Simulation summary

crystal	space group	system	theory	remark	result	experimental value
La2ZnHg5Si2	Amm2	-	PBEsol	-	density of states within about 0.4 eV of the Fermi energy 0.326 states/eV per atom; isotropic shear modulus μ (Hill approximation) 36.44 GPa; Hill Young's modulus E_H 94.82 GPa; frequency of the highest optical mode at Γ in the computed cell 337.7 cm⁻¹; excess enthalpy over a mechanical mixture of I4mm LaZn3Si and I4mm LaHg3Si -7.957 meV per atom; Poisson's ratio from the Hill-averaged bulk and shear moduli 0.301	-
CdHg5S2Se4	#1	under biaxial strain of +1% in the (001) plane	HSE06	-	calculated band gap E_g 0.2 eV	-
chalcopyrite CuInSe2	I-42d	-	PET-MAD-S 1.6+D3(BJ) (machine-learned potential)	-	average κ_L at 300 K 5.633 W/(m K); κ_L perpendicular to c at 300 K 5.534 W/(m K); κ_L,c(300 K) 5.831 W/(m K); average lattice thermal conductivity of the isotopically pure crystal at 300 K 5.668 W/(m K)	thermal conductivity = 0.086 W/(cm K), or 8.6 W/(m K) (chalcopyrite), thermal conductivity = 3.7 W/(m K) (chalcopyrite, 300 K)
2H-SiC	P63mc	+1.2% uniaxial strain along [1-100]	PBEsol on HSE06 bands + spin-orbit coupling	-	orientation-averaged electron mobility at 300 K 1684 cm²/Vs; electron mobility μ_e at 300 K averaged over directions normal to the stress axis 1842 cm²/Vs; μ_p at 300 K (isotropic average) 279.0 cm²/Vs; 300 K mobility of holes averaged over directions perpendicular to the stress 363.9 cm²/Vs	SiC (4H, P63mc): electron mobility = 400 cm²/(V s) (1e+18 carriers per cm³, approximate value); unstrained SiC (4-layer polytype, P63mc): hole mobility = 120 cm²/(V s) (300 K, handbook's upper value for pure samples)
Sr2Ru4Si2AsP	#38	-	optB88-vdW	-	density of states within about 0.2 eV of the Fermi energy 0.459 states/eV per atom	-
Cd2Mg3S3Se2	#44	-	PET-OMAD-S (machine-learned potential)	-	isotropic shear modulus μ (Hill approximation) 15.56 GPa; Hill Young's modulus E_H 42.54 GPa; Poisson's ratio from the Hill-averaged bulk and shear moduli 0.367; longitudinal sound velocity v_l (polycrystalline) 4.473 km s⁻¹; speed of sound (shear waves, polycrystal) 2.049 km s⁻¹; Debye characteristic temperature from elastic data 235.9 K	-
HfV2In4	#139	-	r2SCAN	-	wavenumber of the lowest-lying optical phonon at the Brillouin zone centre (negative if imaginary) 57.22 cm⁻¹	-
KHBr2	#15	fixed KHI2 cell	r²SCAN+D3(BJ)-ATM	-	calculated lowest direct band-gap energy E_dir 5.160 eV	-
Ge3S2Se4	P-3m1	-	rVV10	-	cell volume per atom 23 A^3/atom	-
ZrS2	P21/m	-	r2SCAN	-	cell volume per atom 21 A^3/atom	-
CaInCrF6	#149	-	SevenNet-l3i5 (machine-learned potential)	without LO-TO splitting	highest-frequency Γ mode without LO–TO splitting 478 cm⁻¹	-
NiCu4	#87	under biaxial strain of +2.4% in the (001) plane, other dimensions fixed	HSE03	-	calculated band gap E_g 0.0 eV	unstrained Cu0.8Ni0.2 (alloy): band gap = 0 eV (metallic, no gap)
Sr2ZrPdO6	#225	-	HSE06	-	calculated band gap E_g 3.2 eV	-
BaSrIr4Ge4	Cmmm	-	r2SCAN	-	wavenumber of the lowest-lying optical phonon at the Brillouin zone centre (negative if imaginary) 74.44 cm⁻¹	-
Ti2AlN	#194	+1% axial strain in the [1-100] direction	rVV10	-	density of states within about 0.2 eV of the Fermi energy 0.481 states/eV per atom	-
linzhiite (iron disilicide)	-	uniaxial [001] strain of +2%, laterally clamped	PBEsol	-	wavenumber of the lowest-lying optical phonon at the Brillouin zone centre (negative if imaginary) 223.3 cm⁻¹	-
Ba2CN2Br2	#12	-	LDA	doubtful: it includes the strain energy of another functional's geometry	formation energy -1.7 eV atom⁻¹	-
hcp Ni	P63/mmc	-	optB86b-vdW	-	density of states within about 0.2 eV of the Fermi energy 2.041 states/eV per atom; spin polarization ratio near the Fermi energy -83.25 %; maximum spin magnetic moment on a single atom 0.602 μ_B	Ni (Fm-3m): ordered moment = 0.62 μB (for Ni, neutron scattering)
MgPb2S3	#71	-	AM05	doubtful: it includes the strain energy of another functional's geometry	formation energy -0.7 eV atom⁻¹	-
CuGaSi2O6	R32	-	SevenNet-0 (machine-learned potential)	-	wavenumber of the lowest-lying optical phonon at the Brillouin zone centre (negative if imaginary) -138.8 cm⁻¹	-
Sn2Sb2Te2Se3	Cm	-	MACE-MPA-0 (machine-learned potential)	doubtful: the cell and its end members may not have kept one structure	excess enthalpy over a mechanical mixture of Cm Sn2Sb2Se5 and Cm Sn2Sb2Te5 16.83 meV per atom	-
Au8SF6	#148	-	r2SCAN	-	formation energy -0.5 eV atom⁻¹	-
Tl6WO12	R-3	-	PBEsol	without LO-TO splitting	highest-frequency Γ mode without LO–TO splitting 778 cm⁻¹	-
silver aluminum sulfide	#166	-	r²SCAN50	-	calculated band gap E_g 5.1 eV	AgAlS2 (I-42d): band gap = 3.13 eV (single crystal, room-temperature gap)
WTi3N4	#25	-	PBEsol	-	net magnetization 0.2 μB/atom	-
Ca2AlNO2	Cmc21	-	r2SCAN	-	average electron effective mass 0.38 m_0	-
Fe2Pd	Cmmm	-	HSE06	doubtful: the run may have ended in a false, metastable or unconverged electronic or spin state	wavenumber of the lowest-lying optical phonon at the Brillouin zone centre (negative if imaginary) -487.2 cm⁻¹	-
Sr2SiF8	#12	-	HSE06	-	calculated band gap E_g 8.9 eV	-
TaRuAs	#216	under biaxial strain of -1.5% in the (111) plane	PBEsol+DMFT	-	calculated band gap E_g 0.6 eV	-
MgTaPt2	#123	-	LDA	-	cell volume per atom 15 A^3/atom	-
Al6PAs5	#115	-	r2SCAN	without LO-TO splitting	highest-frequency Γ mode without LO–TO splitting 441 cm⁻¹	-
SrSiN2	I-42d	-	r²SCAN+rVV10	-	reciprocal of the direction-averaged inverse hole effective mass 1.250 m_0	-